Computed values

Formula	Space group	Case	Functional	Remark	Result	expt.
PbSi3	P-6m2	-	hybrid DFT (HSE06)	-	cell volume per atom 24.2 Å3/atom	-
tetragonal Cl5Cs2GeI	I4mm	+1.5% biaxial strain in the (110) plane	DFT (r2SCAN)	-	energy relative to the unstrained structure 0.787 meV per atom; mean in-plane stress σ∥ (positive = tensile) 0.242 GPa	-
tetragonal As4Ga2SiZn	I-42m	-1% biaxial strain in the (100) plane	HISS	without LO-TO splitting	maximum zone-center phonon frequency (no LO-TO splitting) 416 cm^-1	-
orthorhombic Au2CsF8Rb	Imm2	-	DFT (r2SCAN)	-	ε∞ (isotropic average) 2.478; orientationally averaged refractive index in the long-wavelength limit 1.574	-
monoclinic AlN6Sc5	P2/m	-	DFT (PBEsol)	-	bulk modulus B0 217 GPa	-
tetragonal Os2Si2Tb	I4/mmm	-	DFT (PBEsol)	-	calculated Eg 0.00 eV	-
rhombohedral Pb7STe6	R-3m	-	DFT (PBEsol)	doubtful	electron effective mass 0.12 m₀	-
monoclinic As2Co	-	-1% uniaxial strain along [010]	DFT (r2SCAN)	-	lowest optical phonon frequency at Γ (imaginary shown as negative) 106.6 cm^-1; lattice thermal conductivity at 300 K, averaged over x, y and z 28.65 W/mK; orientation-averaged phonon thermal conductivity at 300 K for isotopically pure material 28.65 W/mK	unstrained As2Co (P21/c): thermal conductivity 11.7 W/(m K) (polycrystal, 300 K, total thermal conductivity)
rhombohedral C2GeSi11	R3m	-2.4% uniaxial strain along [0001], other dimensions held	DFT (PBEsol)	without LO-TO splitting	maximum zone-center phonon frequency (no LO-TO splitting) 747 cm^-1	-
orthorhombic FeHfTi2	Immm	-	DFT (PBEsol)	-	bulk modulus B0 142 GPa	-
cubic AgNi4Sn	F-43m	on the lattice of AgCu4Sn	hybrid DFT (HSE06)	-	calculated Eg 0.00 eV	-
trigonal In2Se	P-3m1	-	hybrid DFT (HSE06)	without LO-TO splitting	maximum zone-center phonon frequency (no LO-TO splitting) 118 cm^-1	-
cubic Ti3W5	Im-3m	-	PET-MAD-S 1.6 (machine-learned potential)	-	E_f -0.05 eV atom⁻¹	-
rhombohedral Co3GaSc2	R-3m	-	DFT (PBEsol)	-	cell volume per atom 13.6 Å3/atom	-
tetragonal B2NP	P-4m2	+2.4% biaxial strain in the (110) plane	vdW-DF2	-	calculated minimum direct band gap 1.879 eV	-
Hf3NbCN3	Pmmm	-	PBEsol+DMFT	-	calculated Eg 0.00 eV	-
monoclinic BaBr2CdO2Pb	Cm	-	DFT (r2SCAN)	-	lowest optical phonon frequency at Γ (imaginary shown as negative) 54.21 cm^-1	-
Mg2Cd3Se3Te2	R3m	-2.4% uniaxial strain along [0001]	SevenNet-0 (machine-learned potential)	-	lowest optical phonon frequency at Γ (imaginary shown as negative) 22.81 cm^-1	-
monoclinic CNV4	C2/m	-	DFT (r2SCAN)	-	N(E) within ~0.2 eV of EF 0.568 states/eV per atom; free-carrier plasma energy averaged over all directions 4.190 eV; ρ0λ averaged over transport directions 11.02 10⁻¹⁶ Ω m²	-
InAlS2	C2/c	on the lattice of InAlSe2	DFT (PBEsol)	-	average nearest-neighbour interatomic distance 2.460 angstrom; mean distance d_avg of the 2 nearest atoms from the S site 2.294 angstrom	-
BaTaNO2	P4mm	-	r²SCAN+D3(BJ)-ATM	-	ε∞ (isotropic average) 5.489; orientationally averaged refractive index in the long-wavelength limit 2.343	-
tetragonal BeSe	P42/mnm	-	PBEsol0	-	calculated minimum direct band gap 4.928 eV	BeSe (zincblende, F-43m): smallest direct gap 5.5 eV (direct gap at zone centre)
cubic MnNiTaTi	F-43m	+1% biaxial strain in the (001) plane	OFR2	-	cell volume per atom 13.6 Å3/atom	-
orthorhombic S2Si	Pna21	-	DSH	-	calculated minimum direct band gap 4.996 eV	-